First-principles data

Compound & Symmetry & System & measured & Theory & Remark & Result \\
\hline
Ag$_{3}$MnF$_{7}$ & Cm & - & - & DFT (PBEsol) & - & max. atomic spin moment m$_{s}$ 2.481 Bohr magnetons \\
RbMgCrCl6 & P312 & spins ferromagnetic & - & DFT (LDA) & - & max. atomic spin moment m$_{s}$ 2.695 Bohr magnetons \\
Sc$_{6}$IrCo$_{5}$ & Cmmm & +4.5% axial strain in the [001] direction & - & DFT (PBEsol) & doubtful & max. atomic spin moment m$_{s}$ 0.301 Bohr magnetons; elastic strain energy 10.46 meV atom⁻¹ \\
MgV$_{2}$P$_{2}$O$_{10}$ & C2/m & -1% axial strain in the [010] direction & - & PBEsol+SOC & - & max. atomic spin moment m$_{s}$ 0.980 Bohr magnetons; maximum absolute m$_{orb}$ over all atomic sites 0.018 Bohr magnetons \\
C$_{8}$H$_{28}$F$_{10}$N$_{4}$O$_{2}$Ti$_{2}$ & P2$_{1}$/c & pressure: 2.5 GPa & - & DFT (PBEsol) & not the ground state; doubtful & max. atomic spin moment m$_{s}$ 0.682 Bohr magnetons \\
cubic Cl$_{3}$FeRb & Pm$\bar{3}$m & - & Cl3FeRb (P63/mmc): ordered moment = 2 μB (for Fe, 1.6 K, neutron powder diffraction) & LDA+U & - & max. atomic spin moment m$_{s}$ 3.590 Bohr magnetons \\
Ti$_{3}$VO$_{8}$ & Immm & -1.5% biaxial strain parallel to (100) & - & DFT (r2SCAN) & - & max. atomic spin moment m$_{s}$ 0.977 Bohr magnetons; elastic strain energy 6.030 meV atom⁻¹; average in-plane stress (tensile positive) -6.009 GPa \\
IrAuF$_{6}$ & R$\bar{3}$ & - & - & TM & - & max. atomic spin moment m$_{s}$ 0.877 Bohr magnetons \\
Mn6SSeTe4 & P3m1 & - & - & DFT (r2SCAN) & - & max. atomic spin moment m$_{s}$ 4.521 Bohr magnetons \\
Na$_{2}$HgMnCl$_{6}$ & R3 & AFM, alternating (0001) planes & - & hybrid DFT (HSE06) & - & max. atomic spin moment m$_{s}$ 4.567 Bohr magnetons \\
AlCuF$_{6}$ & R$\bar{3}$ & - & - & hybrid DFT (HSE06) & - & max. atomic spin moment m$_{s}$ 1.275 Bohr magnetons \\
Ni$_{4}$CoCu$_{3}$O$_{8}$ & R$\bar{3}$m & in the Pd$_{4}$CoCu$_{3}$O$_{8}$ lattice & - & hybrid DFT (HSE06) & doubtful & max. atomic spin moment m$_{s}$ 1.375 Bohr magnetons \\